First-principles data

According to WC, tetragonal dichromium boride has a reflectivity R(λ = 589 nm) of 60.25 %, an index of refraction at 589 nm of 3.687, a 589 nm extinction coefficient of 3.891, an index of refraction at 193 nm of 1.287 and a 193 nm extinction coefficient of 2.395. At the DFT-r2SCAN level, Mo₄W₅ (C2/m) ((001)-plane biaxial strain: -3%, cell clamped out of plane) shows a theoretical bandgap energy of 0.0 eV. According to r²SCAN+D3(BJ), Hf₂PtS₄Te₂ (P3m1) (cell parameters taken from Hf₂ZrS₄Te₂) has an average nearest-neighbor distance of 2.575 Å and a mean bond length between the Pt site and its 3 nearest neighbours of 2.474 Å. According to DFT-r2SCAN, BaVO₃ (P2₁/m) has an incompressibility of 78 GPa. At the PET-OMat-S (machine-learned potential) level, Hf₂FeIr₂NiAl₂ (P-4m2) shows a lowest optical-branch frequency at the BZ center (negative for an imaginary mode) of 90.98 cm^-1. At the DFT-r2SCAN level, Sc₄BP₂ (I4/mmm) shows a density of 3.195 g/cc, an average nearest-neighbor distance of 2.355 Å, a cell length a of 4.382 Å, a unit-cell edge length c of 13.68 Å and a mean bond length between the P site and its 9 nearest neighbours of 2.967 Å. According to DFT-PBEsol, MnCo7 (Fm-3m) (+2% biaxial strain in the (001) plane, other dimensions held) has an electronic DOS in a window of about ±0.2 eV centered on the Fermi energy of 1.466 states/eV per atom, a spin polarization P close to the Fermi level of -26.93 %, a largest on-site spin moment of 2.256 Bohr magnetons, a magnetocrystalline anisotropy energy (MAE, easy axis positive) of 0.011 meV per atom, an E_MCA/V (easy axis positive) of 0.164 MJ/m³ and an orbital magnetic moment of the most magnetic element of 0.019 Bohr magnetons. At the DFT-r2SCAN level, MgCu₂SiTe₃S (Pc) shows an onset energy of strong light absorption (abs. coeff. 10/μm) of 2.220 eV, a reflectivity R(λ = 589 nm) of 30.71 %, an index of refraction at 589 nm of 3.448, a 589 nm extinction coefficient of 0.346, an index of refraction at 193 nm of 1.920 and a 193 nm extinction coefficient of 2.044. At the DFT (LDA) level, Mg₃MnO₄ (Pmmm) (under biaxial strain of +0.8% in the (010) plane) shows a largest on-site spin moment of 4.058 Bohr magnetons, a magnetocrystalline anisotropy energy (MAE, easy axis positive) of 0.010 meV per atom, an E_MCA/V (easy axis positive) of 0.176 MJ/m³, an orbital magnetic moment of the most magnetic element of 0.003 Bohr magnetons, a total energy per atom referenced to zero strain of 1.143 meV per atom and an average in-plane stress (tensile positive) of 2.411 GPa. According to GW (G0W0@HSE06), Pb₃SnSeTe₂S (Pmm2) (under biaxial strain of -0.8% in the (001) plane) (remark: doubtful: the cells may differ in a second way, such as a distortion that only some of them made, so their differences needn't come from the stated change) has a theoretical bandgap energy of 0.4 eV. According to DFT-PBEsol, Sc₂AsSb (R-3m) ((10-10)-plane biaxial strain: +1.5%, cell clamped out of plane) has an electronic DOS in a window of about ±0.2 eV centered on the Fermi energy of 0.204 states/eV per atom, an average Fermi velocity of 6.430 10⁵ m/s, a total energy per atom referenced to zero strain of 5.554 meV per atom and an average in-plane stress (tensile positive) of 2.680 GPa. According to DFT-r2SCAN, Ti₂RuSi₂ (P4/mbm) has a cell length a of 6.157 Å, a unit-cell edge length c of 3.835 Å, a density of 5.780 g/cc, an average nearest-neighbor distance of 2.454 Å, a smallest first-neighbour distance of titanium of 2.559 Å and a maximum first-shell bond length around titanium of 3.237 Å. According to DFT-PBEsol, Sr₆AsP₂At₃ (C2/m) (uniaxially strained by -2% along [100]) has a volume per atom of 35 Å³/atom. According to DFT-HSE06, Cd₂ZnSSe₂ (Cmc2₁) (uniaxially strained by -1.2% along [100]) has a cell length a of 12.45 Å, a unit cell dimension b of 7.264 Å, a unit-cell edge length c of 6.784 Å, a density of 5.199 g/cc, an average nearest-neighbor distance of 2.459 Å and a smallest first-neighbour distance of selenium of 2.469 Å. At the DFT-r2SCAN level, Sr2SnPbO6 (C2/m) shows an enthalpy of formation of -2.2 eV per atom. According to r²SCAN+D3(BJ), C₂N₂Te (Cmce) (external pressure of 4.5 GPa) has a volume per atom of 17 Å³/atom. According to DFT-r2SCAN, WFeNi6 (P4/mmm) (at 7.5 GPa) has an electronic DOS in a window of about ±0.2 eV centered on the Fermi energy of 0.883 states/eV per atom, a spin polarization P close to the Fermi level of -9.57 % and a largest on-site spin moment of 3.241 Bohr magnetons. According to PBEsol+SOC, Co₇Cu (Fm-3m) has a net magnetization of 1.4 μB/atom. At the r²SCAN+D3(BJ) level, HfZr2S2Te4 (Cm) (+2.4% biaxial strain in the (001) plane, other dimensions held) shows a total energy per atom referenced to zero strain of 10.39 meV per atom and an average in-plane stress (tensile positive) of 2.489 GPa. As measured, SiO2 (P41212) has a shear modulus of 39.1 GPa (α-cristobalite, 298 K, isotropic average), a Young's modulus of 65.2 GPa (single crystal, Brillouin scattering), a C11 of 59.4 GPa (single crystal, Brillouin scattering), a C12 of 3.8 GPa (Brillouin scattering) and a C13 of -4.4 GPa (Brillouin scattering). As measured, SiO2 (P42/mnm) has an optical gap of 8.75 eV (single crystal, 290 K, optical absorption threshold). According to DFT-HSE06, alpha-cristobalite SiO2 (P41212) has a theoretical smallest direct gap of 7.402 eV, a Voigt–Reuss–Hill shear modulus of 44.09 GPa, a Young's modulus (Voigt–Reuss–Hill average) of 68.32 GPa, an elastic constant C11 of 59.88 GPa, an elastic constant C12 of 3.09 GPa and an elastic constant C13 of -7.58 GPa. At the rMGGAC level, Mg₅Pd₄Fe (P4/mmm) shows a spin polarization P close to the Fermi level of -18.30 % and a largest on-site spin moment of 3.120 Bohr magnetons. According to DFT-HSE06, Cs₂LiYI₆ (Fm-3m) (under uniaxial strain of +2% in the [110] direction, other dimensions fixed) has an average nearest-neighbor distance of 3.260 Å, a smallest first-neighbour distance of yttrium of 3.017 Å and a maximum first-shell bond length around yttrium of 3.021 Å. According to DFT-r2SCAN, a two-dimensional crystal of TaSSe (uniaxially strained by +3% along a shortest lattice vector, transverse dimensions unchanged) (remark: doubtful) has an E_vac − E_F of 5.9 eV. At the DFT-PBEsol level, CuScTe2 (I-42d) shows an average electron effective mass of 1.50 m₀. At the RPA@r²SCAN level, Rh₂Ga₂Ge (P-3m1) shows an enthalpy of formation of -0.5 eV per atom. According to r²SCAN+rVV10, Ge3Bi2Te6 (R3m) (+1.5% uniaxial strain along [11-20], other dimensions held) has an average nearest-neighbor distance of 2.935 Å, a smallest first-neighbour distance of bismuth of 3.039 Å and a maximum first-shell bond length around bismuth of 3.261 Å. According to DFT-r2SCAN, Ti₃PtSi₄ (Pm) (under uniaxial strain of +1.5% in the [001] direction, other dimensions fixed) has an electronic DOS in a window of about ±0.2 eV centered on the Fermi energy of 0.552 states/eV per atom, a total energy per atom referenced to zero strain of 1.331 meV per atom and a σ (uniaxial, tension positive) of 2.211 GPa. At the TM level, Ga7NP3As3 (R3m) (at 4.5 GPa) shows a theoretical bandgap energy of 0.0 eV. According to DFT-PBEsol, KIrS₂ (P-3m1) has a lowest optical-branch frequency at the BZ center (negative for an imaginary mode) of 98.45 cm^-1, a relative permittivity ε_r (electronic contribution, averaged over directions) of 8.851 and a directionally averaged long-wavelength refractive index of 2.975. According to BEEF-vdW, YNi₂P₂ (Fddd) has an enthalpy of formation of -0.9 eV per atom. At the DFT (LDA) level, GaAl4B3As8 (Cm) shows an average electron effective mass of 0.14 m₀. According to WC, CdMoF₆ (P6₃/mmc) (remark: doubtful: it includes the strain energy of another functional's geometry) has an enthalpy of formation of -2.1 eV per atom.